{"formula": "CuCrTe2", "sg": "No. 166", "case": "under 2 GPa", "xc": "PBEsol+DMFT", "largest lasting moment of a d shell in the paramagnet [μB]": 3.228, "largest instantaneous moment of a d shell [μB]": 3.455}
{"formula": "SrAu2Se2", "sg": "No. 15", "xc": "GGA-PBEsol", "calculated band gap [eV]": 0.4}
{"formula": "wurtzite ZnSe", "sg": "P63mc", "case": "+3% uniaxial strain along [11-20]", "xc": "SOGGA11", "electron effective mass [m_e]": 0.14, "experiment": "unstrained ZnSe (zincblende, F-43m): electron mass = 0.14 m_e"}
{"formula": "Pd5AuP", "sg": "P4/mmm", "xc": "GGA-PBEsol", "elastic constant C33 [GPa]": 279.1, "elastic constant C44 [GPa]": 50.85, "Poisson's ratio (Hill average)": 0.367, "longitudinal speed of sound in a polycrystal [km/s]": 4.733, "transverse speed of sound in a polycrystal [km/s]": 2.170, "elastic Debye temperature [K]": 295.5}
{"formula": "C18H8N4O2", "sg": "No. 12", "case": "under 6 GPa", "xc": "B1WC", "calculated band gap [eV]": 2.3}
{"formula": "PdGaCl6", "sg": "No. 2", "xc": "GGA-PBEsol", "volume [Å³/atom]": 21}
{"formula": "orthorhombic CaZrO3", "sg": "Pnma", "case": "+1.6% uniaxial strain along [010]", "xc": "GGA-PBEsol", "calculated band gap [eV]": 4.0}
{"formula": "vacancy-ordered double perovskite cesium hexachloroplatinate", "case": "+0.8% uniaxial strain parallel to [110]", "xc": "GLLB-SC", "calculated smallest direct gap [eV]": 3.588, "experiment": "unstrained Cs2PtCl6 (Fm-3m): optical gap = 2.16 eV (powder)"}